Simulation summary

## pyrochlore V$_{2}$Lu$_{2}$O$_{7}$, ε_[110] = +2.4%, uniaxial
HSE06 hybrid DFT results
largest atomic spin magnetic moment: 0.880 Bohr magnetons
strain energy: 4.721 meV/atom
σ (uniaxial, tension positive): 5.634 GPa
experiment: unstrained V2Lu2O7 (Fd-3m): ordered moment = 0.95 μB (powder, for V, 5 K, SQUID saturation moment per V)

## IrRbF$_{6}$ in No. 166
mTASK results
largest atomic spin magnetic moment: 1.436 Bohr magnetons

## PrOF in No. 129
PBEsol+SOC results
largest atomic spin magnetic moment: 1.835 Bohr magnetons
maximum absolute m$_{orb}$ over all atomic sites: 1.482 Bohr magnetons

## Mn$_{3}$Mg$_{2}$O$_{8}$ in No. 186
DFT (PBEsol) results
largest atomic spin magnetic moment: 2.519 Bohr magnetons